compound	symmetry	system	functional	formation energy [eV per atom]	measured
D022 VNi3	I4/mmm	on the r2SCAN structure	RPA	-0.21	-
α-strontium metasilicate	C2/c	-	DFT (PBE)	-3.01	formation enthalpy = -1633.9 kJ/mol (298 K)
monoclinic LaVI₅O₁₆	P2₁/c	-	RPBE	-0.78	-
orthorhombic Ba₂InSbSe₅	Cmc2₁	-	AM05	-1.18	-
trigonal Pt₂Al₃	P3̄m1	-	RPBE	-0.98	formation enthalpy = -475 kJ/mol (quoted from the de Boer and Pretorius compilations)
ThCr2Si2-type LaPd₂As₂	-	-	optB86b-vdW	-0.92	-
zircon-type neodymium orthovanadate	-	-	r2SCANh	-3.28	-
rhombohedral LaIr₃	R3̄m	-	rVV10	-0.55	-